DFT results

r²SCANh predicts that MnGa₄ (space group No. 229) has a ΔEf of -0.05 eV/atom.
DFT (LDA) gives YVO4 (space group I41/amd) (remark: the highest polar mode's) a νTO(Γ) of 839 cm⁻¹.
B3LYP gives YbFe₂O₄ (space group No. 166) a local spin moment on Yb of 0.97 μ_B, a local spin moment on Fe of 3.67 μ_B and a local spin moment on O of 0.17 μ_B.
Experiment gives Cu3Sn (Cmcm) a = 5.519, b = 47.768, c = 4.332 Å (293 K, diffraction, on the paper's own axes). vdW-DF2 predicts that ε-Cu3Sn (space group Cmcm) has a cell parameter a of 5.616 Å, a unit-cell edge length b of 55.475 Å and a unit cell dimension c of 4.371 Å.
revPBE predicts that chalcopyrite ZnSnAs₂ has an elastic stiffness c33 of 77.4 GPa, an elastic stiffness c44 of 38.5 GPa and an elastic stiffness c66 of 38.4 GPa.
In the lab, LiI (Fm-3m) shows a static permittivity of 16.85. r²SCAN+rVV10 gives LiI (space group Fm-3m) an ε(0) of 13.7.
In experiments on FeSb2S4 (Pnma), a = 11.423, b = 3.765, c = 14.174 Å (diffraction, on the paper's own axes). HSE06+D3 predicts that berthierite (FeSb2S4) (space group Pnma) (remark: D3 may have made this false) has a cell parameter a of 11.251 Å, a unit-cell edge length b of 3.741 Å and a unit cell dimension c of 13.803 Å.
Experiment gives FeSi (P213) a formation enthalpy of -19 kcal/mol (298 K). r²SCAN+D3 predicts that B20 FeSi has a ΔEf of -0.34 eV/atom.
Measurements on BaHgSe2 (Pmc21) find a = 4.358, b = 14.881, c = 7.59 Å (153 K, diffraction, on the paper's own axes). revPBE gives BaHgSe2 (space group Pmc21) a cell parameter a of 4.486 Å, a unit-cell edge length b of 15.378 Å and a unit cell dimension c of 7.832 Å.
DFT (PBEsol) gives Tl₂BiP₂S₇ (space group No. 15) a calculated smallest valence-to-conduction band separation at the same k-point of 2.02 eV.
r²SCAN+D3 gives α-Mg₃Bi₂ (space group No. 164) a volume of 27.3 Å³/atom.
Measurements on Zn2SiO4 (R-3) find a volume of 12.42 Å³/atom (diffraction). r²SCANh gives Zn2SiO4 (space group R-3) a volume of 12.3 Å³/atom.
Experiment gives CdCr2S4 (Fd-3m) a = 10.19 Å (spinel). optB88-vdW gives spinel CdCr₂S₄ (space group No. 227) a cell parameter a of 10.300 Å.
HISS gives rhombohedral CsGeBr₃ (space group No. 160) (structure relaxed with r2SCAN+rVV10) a calculated VBM–CBM gap of 1.78 eV.
In experiments on EuTe (Fm-3m), a = 6.6 Å (NaCl type, 298 K). rev-vdW-DF2 predicts that rocksalt EuTe has a cell parameter a of 6.464 Å.
DFT (r2SCAN) predicts that Cs₂AgSbCl₆ double perovskite (space group No. 225) has an atomization energy per atom of 2.96 eV/atom.
Measurements on GdAl2 (Fd-3m) find a bulk modulus of 75.3 GPa. revPBE+D3 gives cubic Laves phase GdAl₂ a K0 of 84 GPa.
Experiment gives AgGaS2 (I-42d) a highest zone-centre phonon of 368.3 cm⁻¹ (E(TO) mode). DFT (PBEsol) gives chalcopyrite AgGaS₂ (remark: without LO-TO splitting) a highest Γ-point phonon frequency of 351 cm⁻¹.
SCAN gives C14 ZrAl₂ a volume of 17.6 Å³/atom.
LAK predicts that KH₃Se₂O₆ (space group No. 60) has a cell parameter a of 16.038 Å, a unit-cell edge length b of 6.203 Å and a unit cell dimension c of 6.314 Å.
In experiments on Si3N4 (Fd-3m), the band gap is 4.85 eV (powder, soft X-ray emission and absorption). r²SCAN+rVV10 gives gamma-Si₃N₄ a calculated smallest valence-to-conduction band separation at the same k-point of 4.03 eV.
Experimentally, Ag2Nb(S2)(P2S6) (Pnma) has a = 12.219, b = 26.372, c = 6.752 Å (diffraction, on the paper's own axes). DFT (r2SCAN) predicts that Ag₂Nb(S₂)(P₂S₆) (space group No. 62) has a cell parameter a of 12.395 Å, a unit-cell edge length b of 26.633 Å and a unit cell dimension c of 6.813 Å.
revPBE+D3 predicts that Ba₂ZnSi₂O₇ (space group No. 15) has a ΔEf of -2.73 eV/atom.
Experiment gives LaPO4 (P21/c) a band gap of 8.7 eV. DFT (PBE) predicts that LaPO4 (space group P21/c) has a calculated smallest valence-to-conduction band separation at the same k-point of 4.55 eV.